First-principles data

A nanosheet of 2H-VSe₂ (P6₃/mmc) (2 ML) was studied in HLE17, where its theoretical band gap E_g equals 0.00 eV.

Within vdW-DF3-opt2, the (101̄1) face of SrOs₂O₆ (P3̄1m) (3.4 Å thin film) is found to have an electron affinity of 4.42 eV.

Within r²SCAN, V₃N₂ (R3̄c) is found to have a unit-cell edge length a of 4.859 Å and a unit-cell parameter c of 14.26 Å.

Within LDA, LaAl2Ge2 (P-3m1) is found to have a V/N of 21.5 Å³/atom. Experiment gives LaAl2Ge2 (P-3m1) a volume of 22.43 Å³/atom (diffraction).

Within LDA, Sn₆PbGeSi₄ (C222) is found to have an E_f of 0.15 eV atom⁻¹.

K₂PtH₄ (P4₂/mnm) was studied in GGA-PBEsol, where its V/N equals 17.7 Å³/atom.

Within r²SCAN, Pd_Ni in Ti₂NiAu (P4mm) (1 of 8 replaced) is found to have a DOS near E_F (about ±0.4 eV) of 0.813 states/eV per atom.

Sc₂AuGa₃ (P3m1) was studied in PET-OMAD-S (machine-learned potential) (remark: without LO-TO splitting), where its top zone-centre optical mode equals 244 1/cm.

The (100) surface of Sc2Mn2CSi2 (I4/mmm) (7.5 Å film) was studied in r2SCAN+rVV10, where its vacuum work function equals 3.83 eV.

Within HSE06, the (100) face of MgBiS₂Br (C2/m) (12.6 Å thin film) is found to have a surface energy per unit area of 0.33 J m⁻².

Within HSE06, MgSnSi₂O₆ (C2/c) is found to have a theoretical band gap E_g of 4.25 eV.

Sn substituting for In (site 4 of 6) in In6GaPAs6 (Imm2) (1 in 12) was studied in HSE06 (remark: doubtful: it includes the strain energy of another functional's geometry), where its substitutional energy equals 1.25 eV.